Q: What does r2SCAN meta-GGA give for Pr$_2$Ru$_3$Ge$_5$ (#72)?
A: The reflectivity (450 nm) is 41 %, the reflectivity (550 nm) is 45 %, the reflectivity (633 nm) is 46 % and the reflectivity (650 nm) is 46 %.

Task: estimate the r2SCAN+rVV10 result for C$_7$H$_7$BrN$_2$O (#4).
Answer: volume 10.4 A^3/atom
Measurements on it find a volume of 10.89 Å³/atom (150 K, diffraction).

Q: What does r2SCAN meta-GGA give for Pu$_2$Zn$_{17}$ (#166)?
A: The average Bader volume per Pu atom is 22.0 Å3 and the average Bader volume per Zn atom is 15.0 Å3.

Task: estimate the HSE06 hybrid DFT result for BaHf15O31 (P1).
Answer: calculated energy gap 4.92 eV

Task: estimate the r2SCAN meta-GGA result for Ti4NbBi4 (I4/m).
Answer: closest Ti–Bi contact distance 2.87 angstrom and closest Ti–Nb contact distance 2.92 angstrom

Task: estimate the r2SCAN meta-GGA result for Ni$_3$P (#62).
Answer: zz component of the P electric-field-gradient tensor in its principal axis system 2.62 ×10²¹ V/m² and asymmetry parameter of the electric field gradient at P 0.30

Q: What does r2SCAN meta-GGA give for NaSnS$_2$ (#166)?
A: The reflectivity (450 nm) is 30 %, the reflectivity (550 nm) is 25 %, the reflectivity (633 nm) is 20 % and the reflectivity (650 nm) is 19 %.

Q: What does r2SCAN meta-GGA give for SrSb$_2$Se$_4$ (#63)?
A: The E$_g$ (r2SCAN, no SOC) is 0.29 eV.

Task: estimate the r2SCAN meta-GGA result for the 99Ru Mössbauer spectrum of Ru2MnGa (P4/mmm).
Answer: ruthenium isomer shift referenced to metallic ruthenium -0.32 mm/s, signed quadrupole coupling constant (QCC) of Ru -0.15 mm/s, zz component of the Ru electric-field-gradient tensor in its principal axis system -1.92 ×10²¹ V/m² and asymmetry parameter of the electric field gradient at Ru 0.00

Task: estimate the r2SCAN meta-GGA result for BaPtSbO$_6$ (#149).
Answer: volume 15.7 A^3/atom

Q: What does r2SCAN meta-GGA give for BaLaCuS3 (Pnma)?
A: The number of electrons in occupied 5p states per Ba atom is 6.0, the barium 5p band centre (filled states only, valence band top at zero) is -12.72 eV, the number of electrons in occupied 5d states per La atom is 1.8, the number of electrons in occupied 4f states per La atom is 0.2, the lanthanum 4f band centre (filled states only, valence band top at zero) is -1.77 eV and the number of electrons in occupied 3d states per Cu atom is 9.8.

Q: What does r2SCAN meta-GGA give for C14 CaAl$_2$?
A: The interband part of Im ε(ω) at a photon energy of 0.5 eV is 108, the interband part of Im ε(ω) at a photon energy of 0.75 eV is 57, the interband part of Im ε(ω) at a photon energy of 1 eV is 34, the interband part of Im ε(ω) at a photon energy of 1.25 eV is 27, the interband part of Im ε(ω) at a photon energy of 1.5 eV is 17 and the interband part of Im ε(ω) at a photon energy of 2 eV is 16.